DFT results

Compound	Symmetry	System	Method	Remark	Result	experimental value
tetragonal LaScGe	P4/nmm	-	DFT (r2SCAN)	-	volume 26.0 Å³/atom	-
orthorhombic Na2PtO2	Immm	temperature: 300	Boltzmann equation in PET-MAD, on a structure that the potential relaxed and DFT didn't	-	MLIP-BTE fraction of phonon thermal conductivity arising from intermode tunneling at 300 K 0.88 %; four-phonon scattering rate normalized to the total rate for heat-carrying phonons at 300 K (BTE with MLP force constants) 15.0 %; phonon mean free path at 50% cumulative lattice thermal conductivity at 300 K (BTE, machine-learning potential) 39.1 nm; phonon thermal conductivity along a at 300 K from the BTE with MLIP force constants 9.19 W/m·K; lattice thermal conductivity along the b axis at 300 K from the Boltzmann transport equation with a machine-learning potential 38.09 W/m·K; κL along c at 300 K (MLIP-BTE) 5.63 W/m·K	-
marcasite-type RuSb2	-	-	DFT (r2SCAN)	-	formation enthalpy -0.29 eV/atom	formation enthalpy -50.4 kJ/mol (give or take 0.016, by direct synthesis calorimetry)
orthorhombic YAlS3(121)	Pnma	-	DFT (r2SCAN)	-	surface formation energy 0.62 J m-2	-
monoclinic V2O5	C2/m	-	strained cells' stresses (r2SCAN+rVV10)	-	longitudinal elastic constant cl (input to AMSET) 131 GPa	-
orthorhombic KBaPrTeS2	Cmcm	-	r2SCAN+rVV10	-	G 24 GPa; Young's modulus E 61 GPa	-
orthorhombic VPd2	Immm	-	DFT (r2SCAN)	-	computed band gap 0.00 eV	-
hexagonal TiNbN2	P63/mmc	-	DFT (PBEsol)	-	crystallographic density Dx 7.09 g cm⁻³; formation energy ΔEcp relative to the most competing phases 26 meV per atom; density of states at the Fermi level 0.62 per eV per atom	-
tetragonal NdB2C2	P4/mbm	-	DFT (r2SCAN)	-	r2SCAN electron-phonon resistivity at 300 K in the lowest-resistivity direction 15.24 μΩ-cm; maximum-to-minimum directional resistivity ratio from the r²SCAN functional 1.18; r2SCAN electron-phonon resistivity at 77 K in the Ziman approximation 1.41 μΩ-cm; phonon-limited temperature coefficient of resistivity α (300 K) 0.475 % per K; r2SCAN Drude scattering time τ at 300 K 11.5 fs; Drude plasma frequency calculated with r2SCAN 5.14 eV	-
Nb3Mo3AlSi	R3	-	DFT (r2SCAN)	-	ratio of the second-largest to the largest principal plasma energy 0.98; solar absorption efficiency of a flat surface 38 %; visible light transmittance of a film 10 nm thick 16 %; negative of the ratio of the real to the imaginary part of the permittivity at 633 nm 0.00; reflectance at 633 nm 57 %; polarised reflectance contrast ΔR at 633 nm 1 points	-
monoclinic PtGeO4	P2/m	-	hybrid DFT (HSE06)	-	computed band gap 1.41 eV	-
K4Zn7Sn6Sb10	R3m	-	hybrid DFT (HSE06)	-	computed band gap 0.50 eV	-
rhombohedral Gd8W9Mo3O48	R3	-	hybrid DFT (HSE06)	the magnetic order is undecided	magnetic moment per atom 0.00 μB per atom	-
Mg2ZnO3	Immm	(130) surface	DFT (r2SCAN)	-	surface formation energy 1.00 J m-2	-
BaReOsB2	I-4m2	-	r2SCAN, with independent particles	-	Im(ñ) of the film at 248 nm 1.56; 248 nm refractive index (RI) of the film 2.48	-
rhombohedral MgTi4O3	R-3m	-	r2SCAN, for the best-conducting or the mean polarisation	above a zero of ε1 at 0.53 eV that is too damped to count	first plasmon energy Ep (best-conducting or mean polarisation) 6.64 eV	-